Computed values

We ran Boltzmann equation in r2SCAN, with W's mass set to 127.6 on inverse trirutile Cr₂WO₆ [P4₂/mnm] (temperature: 300, mass of: W, mass: 127.6) (remark: without scattering by spins) and found that its b-axis lattice thermal conductivity at room temperature (BTE, r2SCAN) with the atomic mass of one element changed is 25.48 W m-1 K-1 and its κ_L along c at room temperature (r2SCAN BTE, mass of one atomic species changed) is 26.03 W m-1 K-1.

When TiIrBe2 [Fm-3m] is calculated with r2SCAN, the D_calc is 9.47 g/cm^3, the energy above the lowest-energy combination of other phases is 135 meV atom⁻¹, the E_coh per atom is 5.45 eV per atom and the total DOS at the Fermi energy is 0.30 per eV per atom.

We ran r2SCAN on a (001)-oriented surface of Ho₂Al₂Ge₃ [C2/m] and found that its E_vac − E_F is 4.6 eV.

When ordered Sc₀.₂₅Al₀.₇₅N [Amm2] is calculated with HSE06, the calculated energy gap is 4.1 eV.

When AgInS2 [Pna21] is calculated with HSE06, the mean atomic volume is 25 Å^3/atom. Experiment gives it a volume of 24.22 Å³/atom (diffraction).

When Ag₂NiF₆ [P2₁/c] (temperature: 300) is calculated with Boltzmann equation in r2SCAN (remark: without scattering by electrons or spins), the direction-averaged lattice contribution to the thermal conductivity at room temperature from Boltzmann transport theory at the r2SCAN level is 1.91 W m-1 K-1, the smallest principal value of the lattice thermal conductivity tensor at room temperature calculated with the r²SCAN functional is 1.41 W m-1 K-1 and the κ_L,max/κ_L,min (r2SCAN, 300 K) is 1.63.

When HfBi2H [R3m] is calculated with optB86b-vdW, the D_calc is 11.28 g/cm^3, the energy above the lowest-energy combination of other phases is -14 meV atom⁻¹ and the total DOS at the Fermi energy is 0.33 per eV per atom.

We ran r2SCAN on the (100) surface of Na3PaO4 [I4/mmm] and found that its ionisation energy is 3.8 eV.

We ran r2SCAN+rVV10 on the (011) surface of Ca2Au3In5 [Cmc21] and found that its γ_surf is 1.0 J/m².

We ran r2SCAN on CaGa₄O₇ [C2/c] and found that its lattice thermal conductivity along the most conductive direction at room temperature (BTE, r2SCAN) is 9.57 W m-1 K-1.

When TbCoSi₂ [Cmcm] is calculated with isotropic Eliashberg theory in r2SCAN, the isotropic Migdal–Eliashberg critical temperature is 1.1 K.

We ran r2SCAN+rVV10 on beta-silver metavanadate [Cm] and found that its D_calc is 5.62 g/cm^3, its energy above the lowest-energy combination of other phases is -14 meV atom⁻¹ and its E_coh per atom is 5.21 eV per atom. In experiments on AgVO3 (orthorhombic), the density is 5200 kg/m³, or 5.2 g/cm³.